compound  space group  case  functional  remark  result  experimental value
Ta<sub>2</sub>PdCoSi<sub>4</sub>  Pm, #6  at 3 GPa  PBEsol  -  lattice constant a 4.705 Å; lattice parameter b 3.776 Å; unit-cell parameter c 6.261 Å; theoretical density 9.557 g/cm³; mean NN distance 2.439 Å; ⟨d<sub>NN</sub>⟩ (Ta site, 7-fold coordination) 2.571 Å  -
15R-silicon carbide  -  +1% biaxial strain in the (0001) plane  AM05  -  CBM effective mass 0.34 m₀  unstrained SiC (15R, R3m): electron mass = 1 m_e
W<sub>2</sub>MoSi<sub>6</sub>  C222, #21  +1.6% uniaxial strain along [100]  PBE  -  average volume per atom 13.8 Å³/atom  -
ZrTiN2  R-3m  +1.6% biaxial strain in the (0001) plane  PBE  -  average volume per atom 11.1 Å³/atom  -
fluorite-type CoSi2  Fm-3m  -0.75% biaxial strain in the (110) plane  PBEsol  -  theoretical density 5.144 g/cm³; mean NN distance 2.289 Å; distance from cobalt to the closest atom in its first coordination shell 2.289 Å; first-shell Co bond distance (max.) 2.299 Å; ε<sub>zz</sub> (z normal to the (110) plane) 0.620 %  unstrained CoSi2 (cubic, Fm-3m): density = 4.954 g/cm³
Pb<sub>2</sub>TiSnO<sub>6</sub>  P4/mmm, #123  -  PBE  -  average volume per atom 13.3 Å³/atom  -
PdAu  R-3m  -0.5% biaxial strain in the (10-10) plane  PBEsol  -  theoretical E<sub>gap</sub> 0.00 eV  -
tin selenide  -  2D sheet  r²SCAN  doubtful: it relaxed to a cell whose proportions differ from the given one's by over 8%; without LO-TO splitting  highest phonon wavenumber at q = 0 (without LO–TO splitting) 206 cm^-1  -
SiGe<sub>5</sub>N<sub>8</sub>  Pm, #6  +0.8% biaxial strain in the (001) plane  r²SCAN  -  lattice constant a 8.033 Å; lattice parameter b 3.076 Å; unit-cell parameter c 7.958 Å; theoretical density 4.920 g/cm³; mean NN distance 1.810 Å; distance from silicon to the closest atom in its first coordination shell 1.735 Å  -
GeHfO<sub>2</sub>S  P4/mmm, #123  -  r²SCAN  -  CBM effective mass 0.18 m₀  -
MgZn<sub>3</sub>S<sub>3</sub>Se  P3m1, #156  -  r²SCAN  -  average volume per atom 21.1 Å³/atom  -
wurtzite cadmium selenide  -  +3% uniaxial strain along [11-20]  PBE  -  strain energy E<sub>s</sub> 3.246 meV/atom; uniaxial stress (tension positive) 1.207 GPa  -
HfNbCN  R3m, #160  -  rev-vdW-DF2  -  D(E) averaged from about 0.2 eV below to about 0.2 eV above E<sub>F</sub> 0.340 states/eV per atom; mean magnitude of the group velocity on the Fermi surface 6.494 10⁵ m/s  -
NaTiNb<sub>2</sub>O<sub>6</sub>  P4/mmm, #123  -  PBE  doubtful  D(E) averaged from about 0.2 eV below to about 0.2 eV above E<sub>F</sub> 0.321 states/eV per atom; DOS spin polarization near E<sub>F</sub> 39.61 %  -
Li<sub>4</sub>SnO<sub>4</sub>  P-1, #2  -  PBEsol  -  theoretical density 3.742 g/cm³; mean NN distance 1.949 Å; lattice constant a 5.168 Å; lattice parameter b 5.303 Å; unit-cell parameter c 7.856 Å; ⟨d<sub>NN</sub>⟩ (Sn site, 4-fold coordination) 2.012 Å  -
Sc<sub>2</sub>Mn<sub>2</sub>N<sub>3</sub>Cl<sub>3</sub>  P-6m2, #187  -  r²SCAN  -  D(E) averaged from about 0.2 eV below to about 0.2 eV above E<sub>F</sub> 0.136 states/eV per atom; DOS spin polarization near E<sub>F</sub> 40.65 %; largest atomic spin magnetic moment 3.727 μB  -
Al8Te4Se3S  P3m1  -  PET-OMat-S+D3(BJ) (machine-learned potential)  -  average volume per atom 27.0 Å³/atom  -
AlB3N4  P-6m2  at 2 GPa  rev-vdW-DF2  -  hole effective mass m<sub>h</sub>* harmonically averaged over directions 1.248 m₀  -
Al5GaP6  P31m  -  PBEsol  -  average volume per atom 20.5 Å³/atom  -
Ge<sub>2</sub>CO<sub>6</sub>  C2, #5  -0.8% biaxial strain in the (001) plane  HSE06@PBE  -  theoretical E<sub>g</sub> (direct) 5.840 eV  -
vanadium pentoxide  Pbam, #55  on the lattice of Ta2O5  r²SCAN0  doubtful: a control may not isolate what it is meant to, or may not be quite as described  theoretical E<sub>g</sub> (direct) 3.358 eV  unstrained V2O5 (Pmmn): smallest direct gap = 2.3 eV (powder, diffuse reflectance)
Ga<sub>2</sub>Al<sub>2</sub>Sb<sub>3</sub>As  Amm2, #38  -  PBE  doubtful: the gap is so narrow that the bands may be inverted  hole effective mass m<sub>h</sub>* harmonically averaged over directions 0.062 m₀  -
RbLaCuO<sub>3</sub>  Imm2, #44  -  PW91  -  D(E) averaged from about 0.2 eV below to about 0.2 eV above E<sub>F</sub> 0.169 states/eV per atom  -
HfZrGeTiO<sub>8</sub>  I-4, #82  -  SevenNet-0+D3(BJ) (machine-learned potential)  -  B<sub>0</sub> 211 GPa  -